Computed values

When the (010) facet of W4Mo (Fmmm) (thickness t = 6.7 Å) is calculated with PBE, the mean nearest-neighbour (NN) spacing is 2.692 Å, the vertical distance between the film's topmost and bottommost nuclei is 4.354 Å and the shortest interatomic distance is 2.682 Å. When the (001) facet of rock-salt cadmium(II) sulfide (Fm-3m) (thickness t = 5.4 Å) is calculated with PBEsol, the ionisation energy is 5.32 eV. As measured, CdS (P63mc) has an ionisation energy of 7.21 eV. When the (010) facet of AlGa3As4 (Cm) (thickness t = 9.9 Å) is calculated with LDA, the mean nearest-neighbour (NN) spacing is 2.418 Å, the vertical distance between the film's topmost and bottommost nuclei is 8.356 Å and the shortest interatomic distance is 2.386 Å. When a film, in (001) orientation, of silver(I) chloride (thickness ~11 Å, Na replacing the outermost Ag atoms) is calculated with PBE0@PBE, the computed minimum vertical band gap is 5.566 eV. When Ni2Pt4GeSi5 (Pm) is calculated with r²SCAN, the near-Fermi-level density of states (DOS, window half-width ≈ 0.4 eV) is 0.235 states/eV per atom. We ran PBEsol on a Pt atom occupying a Ni lattice site (Pt_Ni) (7-fold site) in CaNi4PbSi2 (P-6m2) (on 1 of 16 sublattice sites) and found that its near-Fermi-level density of states (DOS, window half-width ≈ 0.4 eV) is 0.575 states/eV per atom. We ran PBE on the (110) facet of AuCd-type MoIr (thickness t = 7.1 Å) and found that its work function is 4.51 eV. We ran r²SCAN on a neutral W-on-Hf antisite in HfWO5 (Pmc21) (28-atom cell) (remark: doubtful: the moment doesn't fit the electron count, so bands are partly filled on this k-mesh) and found that its total magnetization of the cell is 1.333 μ_B and its largest atomic spin magnetic moment is 0.766 μ_B. When Bi substituting for Te (next to 3 Ta) in ScTaSe2Te2 (P3m1) (25% Bi) is calculated with PW91, the near-Fermi-level density of states (DOS, window half-width ≈ 0.4 eV) is 0.525 states/eV per atom. We ran PW91 on the (110) facet of TiTaO4 (I4_1md) (thickness t = 4.7 Å) and found that its work function is 4.28 eV. We ran PBEsol on a Nb atom occupying a Ti lattice site (Nb_Ti) in B27-titanium monoboride (on 1 of 16 sublattice sites) and found that its substitutional energy is 0.04 eV. When a neutral N vacancy (site 8 of 8) in Mg4ZrSnSi2N8 (P1) (32-atom cell, from the pure elements) is calculated with PET-OMat-S (machine-learned potential), the E_f is 4.04 eV. When In3Ga3S2Se4 (Cm) is calculated with HSE06@PBE, the computed band gap Eg is 1.21 eV. We ran PBE on Sn2TiSiO8 (Pm) and found that its formation energy is -2.15 eV/atom. When the (110) facet of zinc-blende gallium(III) nitride (F-43m) (thickness t = 8.1 Å) is calculated with WC (remark: doubtful: it includes the strain energy of another functional's geometry), the surface energy γ is 2.02 J m-2. We ran AM05 on a Sb atom occupying a Mg lattice site (Sb_Mg) (site 2 of 2) in Mg3Zn2O5 (R-3m) (on 1 of 12 sublattice sites) (remark: doubtful: it includes the strain energy of another functional's geometry) and found that its substitutional energy is 7.50 eV. When In2PAs (Pmn2_1) is calculated with PET-OMAD-S (machine-learned potential), the Debye temperature from elastic wave velocities is 253.8 K. We ran PBE on a neutral missing O atom (V_O) (site 1 of 6) in CdZn2O3 (P3m1) (36-atom supercell) and found that its avg. 1NN radial relaxation around the defect (+ outward, − inward) is -0.215 Å and its max. displacement of host atoms is 0.298 Å. We ran PBEsol on a Bi atom occupying a Pb lattice site (Bi_Pb) in tetragonal lead titanium oxide (doped with 12.5% bismuth) and found that its unit-cell parameter a is 3.895 Å, its length of lattice vector c is 4.125 Å, its average distance from the dopant site to its 8 nearest neighbors is 2.546 Å and its relative change in mean atomic volume is -0.565 %. When 2H-tungsten telluride (P6_3/mmc) is calculated with HSEsol, the computed band gap Eg is 1.19 eV. In experiments on WTe2 (1T' monolayer, Pmn21), the band gap is 0.06 eV (monolayer, film, ARPES). When the (10-11) facet of BaMg2Sb2 (P-3m1) (thickness t = 7.4 Å) is calculated with PBE, the ionisation energy is 4.47 eV. When the (010) facet of lanthanum lutetium oxide (P2_1/m) (thickness t = 7.5 Å) is calculated with HSE06@PBE, the EA is 1.17 eV. We ran PBEsol on the (11-20) facet of MgHgSeTe (R3m) (thickness t = 6.7 Å) and found that its computed minimum vertical band gap is 1.413 eV. We ran AM05 on a Bi atom occupying a S lattice site (Bi_S) (site 1 of 2) in Hg2SSe (P3m1) (on 1 of 8 sublattice sites) (remark: doubtful: the moment doesn't fit the electron count, so bands are partly filled on this k-mesh) and found that its total magnetization of the cell is 0.669 μ_B and its largest atomic spin magnetic moment is 0.191 μ_B.